Simulation summary

formula & space group & system & measured & functional & theoretical band gap [eV] \\
\hline
gallium niobate (GaNbO4) & Cmcm, no. 63 & at the lattice parameters of LuNbO4 & - & WC & 2.9 \\
La2Cu2GeZn & P-6m2, no. 187 & - & - & hybrid DFT (HSE06) & 0.0 \\
YCuGa2Al4 & P4/mmm, no. 123 & - & - & DFT (r2SCAN) & 0.0 \\
YZnNS & R-3m, no. 166 & - & - & DFT (LDA) & 0.9 \\
W2NbSb & P42/mmc, no. 131 & - & - & DFT (LDA) & 0.0 \\
Ta2RuNiSn2 & I-42d, no. 122 & - & - & hybrid DFT (HSE06) & 0.6 \\
3R-TaSe2 & R3m & - & band gap 0 eV (a metal, no gap) & r²SCAN+D3(BJ) & 0.0 \\
Ta2VCo2Ru & C2/m & - & - & hybrid DFT (HSE06) & 0.0 \\
AgNCO & Cmcm & - & optical gap 4.0 eV (optical) & LDA+U & 2.1 \\
La2PdIrIn4 & Amm2, no. 38 & - & - & hybrid DFT (HSE06) & 0.0 \\
ScZr4Cd & Cmmm, no. 65 & - & - & optPBE-vdW & 0.0 \\
GaAl3N2Sb2 & P3m1 & - & - & HISS+SOC & 0.0 \\
Ba4MgAl & P4/mmm, no. 123 & at the lattice parameters of Ba4MgIn & - & WC+SOC & 0.0 \\
YNi4Ge & Cmmm, no. 65 & - & - & MS1 & 0.0 \\
Ba4TeSe3 & R-3m, no. 166 & - & - & RS-DDH+SOC & 2.6 \\
SrPdO3 & C2/m, no. 12 & (010) in-plane biaxial strain of +2% & - & DFT (PBEsol) & 1.3 \\
Ga2NSb & Pmc21 & - & - & r²SCAN+D3(BJ)-ATM & 0.0 \\
Rb2NaRhI6 & P-3m1 & - & - & hybrid DFT (HSE06) & 2.2 \\
CaMo2O5 & P21/m, no. 11 & (100) in-plane biaxial strain of +1.5% & - & DFT (LDA) & 0.0 \\
Ti6PdSb2 & P-62m, no. 189 & - & - & hybrid DFT (HSE06) & 0.0 \\
MgScZr & P4/nmm, no. 129 & - & - & DFT (LDA) & 0.0 \\
NiCu5 & P-6m2 & - & - & hybrid DFT (HSE06) & 0.0 \\
CsKO & R3m, no. 160 & - & - & hybrid DFT (HSE06) & 1.9 \\
TaNbV2C3 & R3m, no. 160 & - & - & hybrid DFT (HSE06) & 0.0 \\